Calculated properties

Formula; Space group; System; Functional; Remark; ω_max(Γ) [1/cm]; experiment
MgAg2Al2; C2/m, no. 12; +3.6% (001) biaxial strain, out-of-plane dimension fixed; EAM (force field); "doubtful: it relaxed to a cell whose proportions differ from the given one's by over 8%; without LO-TO splitting"; 212; -
strontium zincate (SrZnO2); Pnma, no. 62; P = 4 GPa; rigid-ion Morse (force field); without LO-TO splitting; 781; -
SrPdH4; Immm; +3% shear strain between [001] and [100]; r2SCAN; without LO-TO splitting; 1962; -
Cd4S3Te; P-4m2; -; PBEsol; without LO-TO splitting; 271; -
moly disulfide (MoS2); R-3m, no. 166; -; rVV10; without LO-TO splitting; 375; MoS2 (P63/mmc): highest zone-centre phonon = 470 cm⁻¹ (300 K, infrared reflectivity)
MnP-type PtGe; Pnma; +1.5% biaxial strain in the (001) plane; r2SCAN; without LO-TO splitting; 246; -
HfTeSe2S2; P-1, no. 2; -; PET-MAD-S 1.6+D3(BJ) (machine-learned potential); without LO-TO splitting; 298; -
AlSc3GaN5; R3m, no. 160; -; PET-OMat-S (machine-learned potential); without LO-TO splitting; 681; -
NbIr3; Pm-3m, no. 221; P = 2 GPa; HSE12; without LO-TO splitting; 188; -
AgBiS; Pnma; -; PET-OMat-S (machine-learned potential); without LO-TO splitting; 295; -
MgY2ScN; P4/mmm, no. 123; -; SevenNet-0 (machine-learned potential); without LO-TO splitting; 291; -
rock-salt lead monoselenide; Fm-3m, no. 225; (110) biaxial strain, ε = +0.5%; rVV10; without LO-TO splitting; 42; unstrained PbSe (Fm-3m): zone-centre TO phonon = 44 cm⁻¹ (300 K)
Pb3Sn2SeTe4; I4mm; -; PET-OMAD-S (machine-learned potential); without LO-TO splitting; 113; -
Mg4ZnSe5; R-3m; -; MACE-MPA-0 (machine-learned potential); without LO-TO splitting; 321; -
CaMg5As4; P-3m1, no. 164; -; r2SCAN; without LO-TO splitting; 289; -
Cd2MgSeTe2; Imm2, no. 44; -; r2SCAN; without LO-TO splitting; 265; -
CsGeTlCl6; P312, no. 149; -; PET-MAD-S 1.6+D3(BJ) (machine-learned potential); without LO-TO splitting; 245; -
HfIrCu; Cmcm; -; HSE06; without LO-TO splitting; 232; -
MoAs2; C2/m; +4.5% shear strain between [001] and [010]; PBEsol; without LO-TO splitting; 309; -
Mn3Sn; Pm-3m; -; r2SCAN; "not the ground state; without LO-TO splitting"; 186; -
PtNiGeSi; Pmm2, no. 25; -; r2SCAN; without LO-TO splitting; 398; -
La2ZrScGe2; Immm, no. 71; P = 8 GPa; PBEsol; without LO-TO splitting; 275; -
Hf3Rh6Zn2Ga; Immm, no. 71; P = 10 GPa; r2SCAN; without LO-TO splitting; 227; -
TiCu3; Pmmn; -1% uniaxial strain along [100]; EAM (force field); without LO-TO splitting; 292; -
Mo2IrRh; I4/mmm, no. 139; -; PBEsol; without LO-TO splitting; 214; -
Sr2Au; Pnnm, no. 58; (010) biaxial strain, ε = +1.2%; PBEsol; without LO-TO splitting; 131; -
CoAgTe4; P2/m, no. 10; P = 0.5 GPa; LDA; without LO-TO splitting; 245; -
Ga3AlN3As; Pm, no. 6; +2.4% (001) biaxial strain, out-of-plane dimension fixed; r2SCAN; without LO-TO splitting; 593; -
BeZn3S4; P-43m, no. 215; -; PBEsol; without LO-TO splitting; 506; -
KInAg2F4; Pm, no. 6; -; PBEsol; without LO-TO splitting; 356; -
CaIrRuGe2; I-4m2, no. 119; cell parameters taken from CaCoRuGe2; HSE06; without LO-TO splitting; 299; -
Nb2Re3; C2/m; -; r2SCAN; without LO-TO splitting; 254; -